DFT results

When the (111) surface of L12 Fe3Ni [Pm-3m] (6.0 Å film) is calculated with PBEsol (remark: doubtful), the spin polarisation near the Fermi level is -62.54 % and the largest spin moment on one atom is 2.677 μB. When a neutral O vacancy (4-fold site) in Na2FeO4 [Cmcm] (28-atom cell) is calculated with r²SCAN, the net spin moment of the cell is 8 μB and the largest spin moment on one atom is 1.544 μB. We ran revTPSS on a (11-20) slab of Pb2SeTe [R-3m, No. 166] (8.9 Å film) (remark: doubtful: it includes the strain energy of another functional's geometry) and found that its surface energy is 0.32 J/m². We ran LDA on Ta4ScLuY2O16 [C2, No. 5] and found that its mean electron effective mass is 1.43 electron masses. We ran r²SCAN on a (001) slab of PdTh [Pnma, No. 62] (11.6 Å film) and found that its mean distance to the nearest neighbour is 2.904 Å, its distance between the film's outermost nuclei is 10.29 Å and its shortest distance between two atoms is 2.846 Å. When Ga5Pd [I4/mcm, No. 140] is calculated with PBEsol (remark: doubtful), the density of states within about 0.4 eV of the Fermi level is 0.243 states/eV per atom. When neutral Cu_i in AlLu4LiSe8 [F-43m, No. 216] (28-atom cell, from the pure elements) is calculated with PET-OMAD-S (machine-learned potential), the formation energy is 0.47 eV. When a (110) slab of gold (13.0 Å film) is calculated with PBE (remark: doubtful: it includes the strain energy of another functional's geometry), the surface energy is 0.87 J/m². In the lab, Au (Fm-3m) shows a mean surface energy of 1.4 J/m² (solid-vapor). When a (100) slab of Mo2Nb [Fmmm, No. 69] (4.8 Å film) is calculated with RPBE, the density of states within about 0.2 eV of the Fermi level is 1.442 states/eV per atom. We ran PET-OMAD-S+D3(BJ) (machine-learned potential) on BiSbSe2I2 [Pmc21] and found that its lowest optical phonon at the zone centre (negative if imaginary) is 35.09 cm⁻¹. We ran PBE on a (001) slab of NaCl-type indium(III) phosphide (8.3 Å film) and found that its surface energy is 0.40 J/m². In experiments on InP (F-43m), the surface energy is 0.86 J/m² (single crystal, (110) face, indentation bend fracture). We ran PBEsol on a (110) slab of L10 iron platinum [P4/mmm, No. 123] (9.5 Å film) and found that its net magnetic moment is 1.66 μB per atom. When a (11-20) slab of GeSi3C3Sn [P3m1, No. 156] (6.7 Å film) is calculated with LDA, the electron affinity is 4.42 eV. When neutral H_i in Zn2SrSb2 [P-3m1, No. 164] (30-atom cell) is calculated with r²SCAN, the density of states within about 0.4 eV of the Fermi level is 0.096 states/eV per atom. We ran r²SCAN on GaAl3Sc6N10 [Amm2, No. 38] and found that its volume is 10.4 Å³ per atom. We ran r²SCAN on Bi_Si (site 4 of 4) in PdTi3Si4 [Pm, No. 6] (12.5% Bi) and found that its lattice constant a is 5.071 Å, its lattice constant b is 3.655 Å, its lattice constant c is 6.967 Å, its mean distance from the doped site to its 9 nearest neighbours is 2.910 Å and its change in volume per atom is 8.403 %. When a freestanding sheet of CdGeI6 [P312, No. 149] (4 layers) is calculated with r2SCAN+D3(BJ), the electron affinity is 6.10 eV. When M'-yttrium orthotantalate is calculated with PBEsol, the lattice constant a is 5.105 Å, the lattice constant b is 5.422 Å and the lattice constant c is 5.287 Å. Experiment gives it a = 5.11, c = 5.292 Å (XRD, on the paper's own axes). When gallium(III) arsenide is calculated with PET-OMAD-S (machine-learned potential), the volume is 22.7 Å³ per atom. Measurements on it find a volume of 22.59 Å³/atom (diffraction). We ran r²SCAN on a (100) slab of hafnium silicon selenide [P4/nmm, No. 129] (7.1 Å film) and found that its ionization potential is 5.03 eV. When a freestanding sheet of bismuth telluride iodide [P3m1, No. 156] (2 layers) is calculated with r2SCAN+SOC (remark: doubtful), the ionization potential is 6.02 eV. When a (001) slab of AgLuSe2 [P2_12_12_1, No. 19] (13.4 Å film) is calculated with r²SCAN, the calculated band gap is 1.70 eV. When Bi_Ta (site 2 of 2) in WNbTa2C4 [P3m1, No. 156] (1 in 8) is calculated with PBE, the density of states within about 0.4 eV of the Fermi level is 0.270 states/eV per atom. We ran optB86b-vdW on MoW2S3Se3 [Cm, No. 8] (remark: doubtful) and found that its mean electron effective mass is 0.55 electron masses. We ran LDA on a (010) slab of TiHfN2 [C2/m, No. 12] (6.1 Å film) and found that its mean distance to the nearest neighbour is 2.037 Å, its distance between the film's outermost nuclei is 4.525 Å and its shortest distance between two atoms is 1.953 Å. When Pb5SSe4 [I4/mmm, No. 139] is calculated with PET-OMat-S (machine-learned potential), the volume is 29.5 Å³ per atom. We ran LDA on a (001) slab of ZrOSe [P2_13, No. 198] (11.6 Å film) and found that its ionization potential is 4.74 eV. We ran PBE+rVV10L on a freestanding sheet of SnTiS2Se2 [C2/m, No. 12] (1 layer) (remark: doubtful: it includes the strain energy of another functional's geometry) and found that its formation energy is -0.70 eV per atom. We ran rev-vdW-DF2 on a freestanding sheet of TlLuPI [R3m, No. 160] (2 layers) (remark: doubtful) and found that its electron affinity is 4.08 eV. We ran PET-MAD-S 1.6+D3(BJ) (machine-learned potential) on a neutral Sn interstitial in HfSnS2Se2 [P2/m] (24-atom cell, from the pure elements) and found that its formation energy is 0.57 eV. We ran RPBE on Ti3MoSi4 [Pm] and found that its density of states within about 0.4 eV of the Fermi level is 0.581 states/eV per atom. We ran PBEsol on fluorite-type lutetium dihydride and found that its density of states within about 0.2 eV of the Fermi level is 0.190 states/eV per atom and its mean Fermi velocity is 7.243 10⁵ m/s.